Sb, (11-20)-oriented film, about 11 Å thick by PW91 (remark: doubtful) -> DOS near E_F (about ±0.2 eV) 0.139 states/eV per atom
Cd4S2SeTe [Pm], neutral Cd-on-Te antisite, 32-atom cell by r²SCAN -> mean radial displacement of the defect's first coordination shell (positive outward) -0.023 Å, maximum host-atom displacement Δr_max 0.759 Å
MgCdZnO3 [Cmc21, #36] by PBE+D3 (remark: doubtful: it includes the strain energy of another functional's geometry) -> ΔH_f -1.70 eV/atom
PbI2 [P63mc, #186] by HSE06@PBE -> theoretical smallest direct gap 2.799 eV; vs measured: band gap = 2.56 eV (4-layer polytype, 4.2 K)
antifluorite Li2Se [Fm-3m], As substituting for Se, 1 in 16 by MS2 (remark: doubtful: it includes the strain energy of another functional's geometry) -> substitutional energy 3.33 eV
MoGeSi [I4mm], (110) surface, 11.6 Å film by GGA-PBE -> mean nearest-neighbour distance 2.584 Å, slab thickness between the outermost nuclei 9.510 Å, shortest interatomic distance 2.511 Å
delta-GaSe [P63mc, #186], silicon dopant on a gallium site (site 1 of 4), 12.5% Si by r²SCAN+D3(BJ) (remark: doubtful) -> total magnetic moment per cell 0.172 μ_B, maximum site-projected spin moment 0.021 μ_B
NaMgBO3 [C2/c], Pb substituting for Na, 1 in 6 by GGA-PBEsol -> total magnetic moment per cell 1 μ_B, maximum site-projected spin moment 0.152 μ_B
WS2 [P63/mmc, #194], isolated sheet, 4 layers by PET-OMat-S+D3(BJ) (machine-learned potential) -> cleavage energy E_cl 0.55 J/m2
Co2FeAl [P4/mmm, #123] by GGA-PBE -> B_0 187 GPa
TiNbAl6 [P4/mmm, #123], tin dopant on an aluminum site (next to 8 Al and 4 Nb), 1 in 24 by vdW-DF-C09 -> DOS near E_F (about ±0.4 eV) 0.301 states/eV per atom
Co [Fm-3m], Ga substituting for Co, 1 in 27 by GGA-PBE -> DOS near E_F (about ±0.4 eV) 1.124 states/eV per atom, degree of spin polarisation around E_F -65.13 %, total magnetic moment per cell 41.38 μ_B, maximum site-projected spin moment 1.670 μ_B